DFT results

Pb6HgZnS8 in P2/m, #10
functional: optB88-vdW
ΔE_f: -0.67 eV/atom

Sn4PbGe5 in R3m
functional: PBEsol
cell volume per atom: 29.3 Å³/atom

cesium lead iodide in Amm2, #38
functional: MACE-MPA-0 (machine-learned potential)
ΔE_f: -1.18 eV/atom
experiment: CsPbI3 (Pnma): formation enthalpy = -538.9 kJ/mol, or -1.117 eV/atom (solution calorimetry in DMSO)

silica in P213, #198, +1.2% uniaxial strain along [110]
functional: BKS (force field)
cell volume per atom: 14.2 Å³/atom
experiment: unstrained SiO2 (P213): volume = 15.29 Å³/atom (diffraction)